Calculated properties

crystal, symmetry, case, lab value, functional, theoretical lowest direct bandgap [eV]
HfRuI6 (hafnium ruthenium iodide), P-31m, "+1.5% biaxial strain in the (0001) plane, other dimensions held", -, HISS, 3.310
Mg3Hg2Te5 (magnesium mercury telluride), R3m, -, -, hybrid DFT (HSE06), 1.183
moganite (O2Si), C2/c, "+1.5% biaxial strain in the (010) plane, other dimensions held", "unstrained O2Si (P42/mnm): optical gap = 8.75 eV (single crystal, 290 K, optical absorption threshold)", r²SCAN+D3(BJ)-ATM, 6.729
ZnGeO3, Amm2, -, -, HSEsol, 3.196
BeZnCd4Se6 (beryllium zinc cadmium selenide), Cm, on the lattice of BeZnCd4S6, -, DFT (PBEsol), 1.407
Ge2Na2O5, C2/m, -, -, PBE0, 4.689
TlAlMo2O8 (thallium aluminum molybdenum oxide), P-3m1, -, -, hybrid DFT (HSE06), 5.581
Ba2AlNbO6 (barium aluminum niobium oxide), Pmmm, on the lattice of Pb2AlNbO6, -, M05-2X, 5.221